| crystal | symmetry | theory | remark | result | observed |
|---|---|---|---|---|---|
| Pb<sub>2</sub>ZrSnO<sub>6</sub> | P4/mmm | LDA | - | crystal density 8.813 g/cc; mean distance to the closest neighbouring atom 2.194 Å; a-axis lattice constant 4.093 Å; c 8.102 Å; avg. NN distance at the Sn site (6 neighbors) 2.030 Å | - |
| MnCrC2O6 | R-3 | PBE | - | crystal density 3.694 g/cc; mean distance to the closest neighbouring atom 1.478 Å; a-axis lattice constant 4.756 Å; c 15.63 Å; avg. NN distance at the Cr site (6 neighbors) 2.139 Å | - |
| VNbCN | R3m | PBEsol | - | crystal density 7.208 g/cc; mean distance to the closest neighbouring atom 2.098 Å; a-axis lattice constant 3.032 Å; c 14.75 Å; avg. NN distance at the V site (6 neighbors) 2.104 Å | - |
| CuSbS<sub>2</sub>O<sub>8</sub> | Pm | PBEsol | - | crystal density 4.034 g/cc; mean distance to the closest neighbouring atom 1.582 Å; a-axis lattice constant 4.763 Å; unit-cell edge length b 6.646 Å; c 4.962 Å; β angle of the conventional unit cell 98.50 degrees | - |
| AlTaO4 | C2/m | PBEsol | - | crystal density 6.376 g/cc; mean distance to the closest neighbouring atom 1.868 Å; a-axis lattice constant 12.17 Å; unit-cell edge length b 3.785 Å; c 6.459 Å; β angle of the conventional unit cell 107.7 degrees | a = 12.135, b = 3.776, c = 6.449 Å (database entry for the structure in Z. Anorg. Allg. Chem. 596, on the paper's own axes); AlTaO4 (alumotantite, Pbcn): density 7.47 g/cm³ |
| NbMoO<sub>5</sub> | I4mm | r2SCAN | - | crystal density 3.503 g/cc; mean distance to the closest neighbouring atom 1.868 Å; a-axis lattice constant 5.230 Å | - |
| SrSn<sub>6</sub>N<sub>8</sub> | Imm2 | r2SCAN | - | crystal density 5.419 g/cc; mean distance to the closest neighbouring atom 2.067 Å; a-axis lattice constant 9.163 Å; unit-cell edge length b 10.80 Å; c 5.645 Å; avg. 1NN shell distance (Sn site) 2.050 Å | - |
| NbTi<sub>3</sub>Ge<sub>4</sub> | Pmmm | PBEsol | - | crystal density 6.932 g/cc; mean distance to the closest neighbouring atom 2.605 Å; a-axis lattice constant 3.645 Å; unit-cell edge length b 4.622 Å; c 7.493 Å; avg. NN distance at the Ge site (12 neighbors) 2.844 Å | - |
| Hf<sub>4</sub>CN<sub>3</sub> | I4/mmm | r2SCAN | - | crystal density 13.60 g/cc; mean distance to the closest neighbouring atom 2.254 Å | - |
| Cd<sub>3</sub>MgS<sub>4</sub> | Cmmm | PBEsol | - | crystal density 5.282 g/cc; mean distance to the closest neighbouring atom 2.661 Å; a-axis lattice constant 7.578 Å; unit-cell edge length b 10.72 Å; c 3.791 Å; avg. NN distance at the S site (6 neighbors) 2.680 Å | - |
| rock-salt CrN | - | LDA | not the ground state | crystal density 6.885 g/cc; mean distance to the closest neighbouring atom 1.997 Å; a-axis lattice constant 3.993 Å; avg. NN distance at the Cr site (6 neighbors) 1.997 Å | density 6.14 g/cm³ (fcc), a = 4.149 Å (face centred cubic) |
| Y2GaN3 | Cm | PBEsol | - | crystal density 5.286 g/cc; mean distance to the closest neighbouring atom 2.087 Å; a-axis lattice constant 12.33 Å; unit-cell edge length b 3.590 Å; c 8.285 Å; β angle of the conventional unit cell 97.29 degrees | - |